- ordered Sn$_{0.6}$Ge$_{0.4}$ (space group F222), Al$_{\mathrm{Sn}}$ defect (site 2 of 3), sublattice concentration 1/18: r²SCAN lattice constant a 6.174 Å, lattice constant b 6.169 Å, lattice constant c 31.18 Å, mean distance from the doped site to its 4 nearest neighbours 2.593 Å, change in volume per atom -1.335 %
- NbW3 (space group P42/mmc), Mn substituting for Nb, 1 in 8: r²SCAN lattice constant a 5.100 Å, lattice constant c 5.040 Å, mean distance from the doped site to its 14 nearest neighbours 2.924 Å, change in volume per atom -1.173 %
- ordered In$_{0.75}$Al$_{0.25}$P$_{0.5}$Sb$_{0.5}$ (space group P1): r²SCAN lattice constant a 4.321 Å, lattice constant b 8.298 Å, lattice constant c 13.47 Å
- Ru-Pt compound RuPt (space group P4/nmm): r²SCAN lattice constant a 2.712 Å, lattice constant c 7.822 Å
- Ba-Mg-Au compound Ba$_3$Mg$_4$Au$_4$ (space group Immm): r²SCAN lattice constant a 4.449 Å, lattice constant b 8.512 Å, lattice constant c 15.79 Å; vs expt.: a = 4.479, b = 8.431, c = 15.642 Å (single crystal, single-crystal X-ray diffraction, on the paper's own axes)
- NaBGeO$_4$ (space group I-4), Pb$_{\mathrm{Na}}$ defect, sublattice concentration 1/8: r²SCAN lattice constant a 4.863 Å, lattice constant c 6.951 Å, mean distance from the doped site to its 4 nearest neighbours 2.447 Å, change in volume per atom 3.069 %
- Ag-Al compound AgAl (space group Fmm2), Pb$_{\mathrm{Ag}}$ defect (site 2 of 4), sublattice concentration 1/12: r²SCAN lattice constant a 5.786 Å, lattice constant b 5.788 Å, lattice constant c 24.37 Å, mean distance from the doped site to its 12 nearest neighbours 2.962 Å, change in volume per atom 3.277 %
- scandium bismuth arsenide (Sc$_4$BiAs$_2$) (space group P2$_1$/m), Sn$_{\mathrm{Bi}}$ defect, sublattice concentration 1/4: r²SCAN lattice constant a 3.964 Å, lattice constant b 12.92 Å, lattice constant c 6.600 Å, mean distance from the doped site to its 6 nearest neighbours 2.997 Å, change in volume per atom -0.345 %
- titanium monosulfide (space group P-6m2), I$_{\mathrm{S}}$ defect, sublattice concentration 1/27: r²SCAN lattice constant a 3.286 Å, lattice constant c 3.226 Å, mean distance from the doped site to its 6 nearest neighbours 2.638 Å, change in volume per atom 1.711 %
- zirconium aluminum nitride (Zr$_4$AlN$_3$) (space group P6$_3$/mmc), C$_{\mathrm{N}}$ defect (site 1 of 2), sublattice concentration 1/18: r²SCAN lattice constant a 3.243 Å, lattice constant c 25.04 Å, mean distance from the doped site to its 6 nearest neighbours 2.305 Å, change in volume per atom 0.277 %
- L12 Pt$_3$Ag (space group Pm-3m), vanadium incorporated on the Ag sublattice, sublattice concentration 1/8: r²SCAN lattice constant a 3.956 Å, mean distance from the doped site to its 12 nearest neighbours 2.737 Å, change in volume per atom -0.842 %
- Cu2CdSiS2Se2 (space group C2), Br substituting for S, 1 in 8: r²SCAN lattice constant a 11.93 Å, lattice constant b 5.677 Å, lattice constant c 5.662 Å, mean distance from the doped site to its 4 nearest neighbours 2.987 Å, change in volume per atom 3.171 %
- zirconium antimonide (Zr$_2$Sb) (space group I4/mmm): r²SCAN lattice constant a 4.127 Å, lattice constant c 15.98 Å, density 7.426 g/cm³, mean distance to the nearest neighbour 2.933 Å, shortest distance between two atoms 2.918 Å
- GeAs$_2$Te$_4$ (space group R-3m), Cl$_{\mathrm{As}}$ defect, sublattice concentration 1/8: rev-vdW-DF2 lattice constant a 4.172 Å, lattice constant c 38.75 Å, mean distance from the doped site to its 6 nearest neighbours 3.197 Å, change in volume per atom 0.126 %
- bcc silver: r²SCAN lattice constant a 3.270 Å, density 10.24 g/cm³, mean distance to the nearest neighbour 2.832 Å, mean distance from Ag to its 8 nearest neighbours 2.832 Å; vs expt.: Ag (Fm-3m): density = 10520 kg/m³ (approximate)
- Ta2AlC MAX phase (space group P63/mmc), Zr substituting for Ta, 25% Zr: r²SCAN lattice constant a 3.123 Å, lattice constant c 14.13 Å, mean distance from the doped site to its 3 nearest neighbours 2.271 Å, change in volume per atom 4.549 %